First-principles data

At the PBEsol0 level, the SiGe(11-20) surface [P-6m2] (9.8 Å film, hydrogen-capped) shows a conduction band minimum below the vacuum level of 2.78 eV.

At the r2SCAN meta-GGA level, Zr [Fm-3m] shows a V/N of 23.3 Å3/atom. In experiments on Zr (Im-3m), the volume is 23.72 Å³/atom (diffraction).

According to EAM (force field), the (001) surface of MoSi2-type AlAu2 [I4/mmm] (17.5 Å film) has a surface energy of 1.40 J m-2.

At the DFT (PBE) level, the rutile SnO2(100) surface [P42/mnm] (4.8 Å film) shows a surface energy of 1.05 J m-2.

At the r2SCAN meta-GGA level, a P substitutional on O in scheelite-type WSrO4 (1 in 16) shows a unit cell dimension a of 5.522 Å, a unit-cell parameter c of 12.32 Å, an average nearest-neighbor distance at the doped site of 2.254 Å and a volume change per atom of 6.570 %.

According to PET-MAD-S 1.6 (machine-learned potential), HgCdPbSeTe2 [Cm] has an E_form of -0.43 eV/atom.

At the DFT (PBEsol) level, TaYBa2O6 [Fm-3m] shows a unit cell dimension a of 8.421 Å, a mass per unit volume of 7.125 g cm⁻³, a nearest-neighbor distance averaged over all atoms of 2.212 Å and a shortest interatomic distance d_min of 1.992 Å. When it is measured, a = 8.435 Å (diffraction).

According to DFT (PBE), a Ga substitutional on Si in ZrSiO4 [C2] (16.7% Ga) has a net spin magnetic moment per cell of 1 μ_B and a largest local spin magnetic moment μ_spin of 0.490 μ_B.

According to DFT (PBEsol), ZrNiSi2 [Pmn21] has a V/N of 14.0 Å3/atom.

According to DFT (PBEsol), the (110) surface of inverse Heusler Mn2CoAl [F-43m] (8.0 Å film) (remark: doubtful) has an E_vac − E_F of 4.86 eV.

At the r2SCAN meta-GGA level, GeCSi10 [Cm] shows a V/N of 18.6 Å3/atom.

At the r2SCAN meta-GGA level, Ga2B2N2SbAs [Pm] shows a V/N of 13.7 Å3/atom.